| crystal | symmetry | system | experiment | method | remark | result |
|---|---|---|---|---|---|---|
| Nb<sub>2</sub>HfS<sub>6</sub> | P-31m | - | - | rVV10 | - | density of states within about 0.2 eV of the Fermi level 0.589 states/eV per atom |
| GaPO<sub>2</sub>S<sub>2</sub> | P1 | - | - | SevenNet-0 (machine-learned potential) | without LO-TO splitting | highest zone-center phonon frequency 925 cm-1 |
| In<sub>2</sub>Ti<sub>6</sub>CN | Fm-3m | - | - | DFT-LDA | - | calculated band gap 0.00 eV |
| AgAuCaSi<sub>2</sub> | F222 | - | - | DFT (PBEsol) | - | calculated band gap 0.00 eV |
| ZnPtSr<sub>2</sub> | R3m | - | - | HSE06 hybrid DFT | doubtful: it includes the strain energy of another functional's geometry | formation energy -0.62 eV/atom |
| Al<sub>3</sub>GaN<sub>3</sub>P | Cm | ε<sub>biax</sub> = -1.5% in the (010) plane | - | HSE06 hybrid DFT | - | volume 12.6 Å³/atom |
| Rb2IBrF2 | Cmcm | - | - | AM05 | - | mean electron effective mass 0.90 m_e |
| GaBP<sub>2</sub> | P-4m2 | -1% [001] uniaxial strain | - | r2SCAN meta-GGA | - | lowest optical phonon at the zone centre (negative if imaginary) 183.6 cm⁻¹; mean lattice thermal conductivity at 300 K 83.20 W/(m K); lattice thermal conductivity across the c axis at 300 K 91.56 W/(m K); lattice thermal conductivity along the c axis at 300 K 66.49 W/(m K); mean lattice thermal conductivity at 300 K with a single isotope of each element 90.66 W/(m K) |
| ordered Pd<sub>2</sub>Si<sub>0.25</sub>Ge<sub>0.75</sub> | I4mm | - | - | PET-OMat-S (machine-learned potential) | - | bulk modulus 148 GPa |
| VPt2 | Cmcm | - | VPt2 (Immm): volume 14.39 Å³/atom (diffraction) | DFT (PBEsol) | - | volume 14.2 Å³/atom |
| Zn<sub>3</sub>CdSe<sub>3</sub>Te | Cm | +1.5% [001] uniaxial strain | - | DFT (PBEsol) | - | lowest optical phonon at the zone centre (negative if imaginary) 29.21 cm⁻¹ |
| TaNO | C2/m | -1.2% biaxial strain in the (100) plane | - | DFT (PBEsol) | - | energy relative to the unstrained cell 4.255 meV/atom; mean in-plane stress, positive in tension -4.221 GPa |
| GaNi<sub>4</sub>Y | Cmmm | - | - | r2SCAN+rVV10 | - | volume 13.6 Å³/atom |
| MnP-type PdSi | Pnma | -3.6% biaxial strain in the (100) plane | - | HSE06 hybrid DFT | without LO-TO splitting | highest zone-center phonon frequency 406 cm-1 |
| TlSe-type InGaTe2 | I4/mcm | +2% biaxial strain in the (110) plane | - | PET-MAD-S 1.6 (machine-learned potential) | - | volume 31.6 Å³/atom |
| Hg<sub>3</sub>SSe<sub>2</sub> | P3m1 | -0.8% [11-20] uniaxial strain | - | r2SCAN meta-GGA | - | lattice constant a 4.317 Å; lattice constant c 21.20 Å; density 7.735 g/cm³; mean distance to the nearest neighbour 2.627 Å; shortest distance from Hg to its first shell of neighbours 2.569 Å; longest distance from Hg to its first shell of neighbours 2.693 Å |